Computed values

crystal; symmetry; theory; atomic volume [Å3/atom]; lab value
OsAgCl2F6; Cmmm; r2SCAN+rVV10; 19; -
Ti2Ta3Nb intermetallic; P21/m; r2SCAN meta-GGA; 18; -
CdRb2Br2Cl2; I4/mmm; r2SCAN+rVV10; 32; -
lanthanum palladium antimonide La2Pd5Sb3; Cmc21; r2SCAN meta-GGA; 22; -
YbFe2Al10 intermetallic; Cmcm; r2SCAN meta-GGA; 15; -
scandium titanium boride Sc2TiB6; P6/mmm; r2SCAN meta-GGA; 10; -
KV3O6(SeO3)2; P63; r2SCAN meta-GGA; 14; volume = 13.91 Å³/atom (298 K, diffraction)
SrGeSe3; C2/m; r2SCAN+rVV10; 28; -